At the PBEsol+DMFT level, Ta$_{2}$TiWC$_{3}$ in #160 shows a highest long-lived on-site d-electron moment in the paramagnetic (PM) phase of 0.000 Bohr magnetons, a maximum short-time (τ = 0) d-shell moment of 1.504 Bohr magnetons and a mass enhancement factor of 1.012.
At the B3PW91 level, Ge$_{5}$Si in #119 (remark: doubtful: the k-mesh, or the interpolation on it, may be too coarse) shows a calculated direct band gap of 1.465 eV.
According to r²SCAN, AlB$_{4}$N$_{5}$ in #160 (at a pressure of 10 GPa) has a lattice parameter a of 2.645 Å, a unit cell dimension c of 32.58 Å, a mass per unit volume of 3.540 g/cc, an average nearest-neighbor distance ⟨d$_{NN}$⟩ of 1.557 Å, a minimum first-shell coordination distance d$_{min}$ of B of 1.516 Å and a longest B bond length in the first coordination shell of 1.614 Å.
According to HSE06, Sn2Pt2S3Se5 in Pm has a calculated bandgap of 0.94 eV.
According to PBEsol, CoRh$_{2}$Zn in #123 has a formation energy from the elements of -0.06 eV/atom.
At the MACE-MPA-0 (machine-learned potential) level, Bi$_{5}$SbAs$_{3}$Se$_{3}$ in #8 (remark: doubtful: it relaxed to a cell whose proportions differ from the given one's by over 8%) shows a bulk modulus K of 35 GPa.
At the HSE06+BSE level, HfZrGe2O8 in I-4m2 (+3% biaxial strain in the (100) plane, other dimensions held) shows a BSE refractive index at 589 nm of 2.109.
At the PBEsol level, Ba$_{4}$SSe$_{3}$ in #47 shows a calculated direct band gap of 1.861 eV.
According to LDA, MgLaNiSi$_{2}$ in #119 has a calculated bandgap of 0.00 eV.
According to PET-MAD-S 1.6+D3(BJ) (machine-learned potential), Sn$_{5}$PbAs$_{6}$ in #8 has a mean atomic volume of 28.3 Å^3/atom.
According to PBEsol, MgCdTeS in #6 ([001]–[010] shear strain: +1.8%) has a minimum optical phonon frequency ω$_{min}$ at the Γ point (imaginary modes negative) of 24.56 cm^-1.
According to HSE06, Ga8P4As3Sb in P3m1 has a m$_{e}$* of 0.18 m_0.
At the PBEsol level, SrAl2S4 in I422 (+1.6% biaxial strain in the (110) plane, other dimensions held) shows a minimum optical phonon frequency ω$_{min}$ at the Γ point (imaginary modes negative) of 61.13 cm^-1, a relative permittivity ε$_{r}$ (electronic contribution, averaged over directions) of 4.757 and a long-wavelength index of refraction (isotropic average) of 2.181.
At the PBEsol level, V3Re in Cmmm shows a lattice parameter a of 4.205 Å, a cell parameter along the b axis of 4.211 Å, a unit cell dimension c of 5.967 Å, a mass per unit volume of 10.66 g/cc, an average nearest-neighbor distance ⟨d$_{NN}$⟩ of 2.574 Å and a mean bond length at the Re site for 8-fold coordination of 2.587 Å.
At the LDA level, PbCdTe$_{2}$ in #26 shows a m$_{e}$* of 0.40 m_0.
According to HSE06, YScGa in #129 (lattice fixed to that of YScSn) has a calculated bandgap of 0.00 eV.
At the vdW-DF2 level, LaYCu$_{2}$Si$_{2}$ in #164 shows a calculated bandgap of 0.00 eV.
At the BLYP level, Zr$_{2}$NiSi in #11 (remark: doubtful: it includes the strain energy of another functional's geometry) shows a formation energy from the elements of -0.61 eV/atom.
At the PBEsol level, TeO$_{2}$ in #43 ([100]–[010] shear strain: +3%) (remark: doubtful: it relaxed to a cell whose proportions differ from the given one's by over 8%) shows a total energy per atom referenced to zero strain of 4.353 meV per atom and a shearing stress of 3.011 GPa.
According to PET-OMat-S (machine-learned potential), ScAuCu in #63 has a minimum optical phonon frequency ω$_{min}$ at the Γ point (imaginary modes negative) of 58.50 cm^-1.
At the PET-OMAD-S+D3(BJ) (machine-learned potential) level, Hg$_{2}$Cd$_{2}$Se$_{3}$Te in #6 ((100) plane strained biaxially by +0.75%) shows a total energy per atom referenced to zero strain of 0.771 meV per atom and an average in-plane stress (tensile positive) of 0.579 GPa.
According to rev-vdW-DF2, Cd$_{4}$ZnTe$_{5}$ in #119 has a mean atomic volume of 34.7 Å^3/atom.
According to HISS+SOC, SrCaI$_{4}$ in #10 (under biaxial strain of +2% in the (100) plane, other dimensions fixed) has a calculated bandgap of 4.84 eV.
In experiments on CS14 (R-3m) at ambient pressure, the volume is 25.30 Å³/atom (diffraction). According to HSE06+D3, CS$_{14}$ in #166 (at a pressure of 6 GPa) has a mean atomic volume of 20.1 Å^3/atom.